DFT results

| Crystal | Symmetry | System | lab value | Theory | Result |
|---|---|---|---|---|---|
| divanadium hydride (V₂H) | I4₁/amd | ε_biax = -3% in the (001) plane, all other strains zero | - | GGA-PBE | mean density of states in a window of roughly ±0.4 eV centred on EF 0.662 states/eV per atom |
| ScBi2FeO6 | R3 | - | - | SevenNet-0 (machine-learned potential) | compression modulus 79 GPa |
| PtPdGeSi | Pm | - | - | r²SCAN+rVV10 | mean density of states in a window of roughly ±0.2 eV centred on EF 0.262 states/eV per atom |
| ordered Mg₀.₅Zn₀.₅Te | P3m1 | - | - | GGA-PBEsol | density ρ 4.673 g/cc; average distance from each atom to its closest neighbor 2.672 Å; lattice parameter a 4.402 Å; lattice parameter c 7.304 Å; mean bond length between the Te site and its 4 nearest neighbours 2.711 Å |
| Cd2SeTe | P-4m2 | - | - | GGA-PBEsol | compression modulus 46 GPa |
| ordered Ge₀.₂₅Si₀.₇₅O₂ | C2 | uniaxial strain ε = +1.2% along [010] | - | rigid-ion Morse (force field) | total energy per atom referenced to zero strain 0.272 meV atom⁻¹; stress along the uniaxial loading direction (positive for tension) 0.479 GPa |
| Mo4S5Se3 | P3m1 | - | - | PBE+D3(BJ) | cell volume per atom 18.2 Å^3/atom |
| dicalcium ruthenate (Ca₂RuO₄) | Cmce | under biaxial strain of +1% in the (001) plane | unstrained Ca2RuO4 (Pbca): volume 12.69 Å³/atom (diffraction) | PET-OMat-S (machine-learned potential) | cell volume per atom 12.8 Å^3/atom |
| Pt8Ge3Si5 | Pm | - | - | GGA-PBE | cell volume per atom 16.0 Å^3/atom |
| ordered Al₀.₅Ga₀.₅P₀.₅As₀.₅ | Pmc2₁ | [001]–[010] shear strain: +3.6% | - | GGA-PBEsol | directionally averaged hole effective mass (harmonic mean) 0.259 m₀; total energy per atom referenced to zero strain 3.078 meV atom⁻¹; shearing stress (τ) 1.272 GPa |
| ordered BeSe₀.₇₅S₀.₂₅ | P4̄3m | under biaxial strain of -3% in the (111) plane | - | GW (G₀W₀@PBE) | computed minimum direct band gap 3.397 eV |
| ReSTe | P6̄m2 | - | ReSTe (F-43m): volume 21.19 Å³/atom (diffraction) | PBE+D3(BJ) | cell volume per atom 20.1 Å^3/atom |
| nitrate of potash-IV | - | under biaxial strain of +1% in the (001) plane | - | PET-OMAD-S (machine-learned potential) | total energy per atom referenced to zero strain 0.275 meV atom⁻¹; mean in-plane normal stress in the tension-positive convention 0.277 GPa |
| ordered InP₀.₅Sb₀.₅ | R3̄m | - | - | GGA-PBE | cell volume per atom 25.0 Å^3/atom |
| Hf₂RuTiO₈ | C222 | - | - | HSE06 | magnetic moment per atom 0.17 Bohr magnetons per atom |
| PtAg2Au3 | P4mm | - | - | PET-OMat-S (machine-learned potential) | enthalpy of formation -0.01 eV per atom |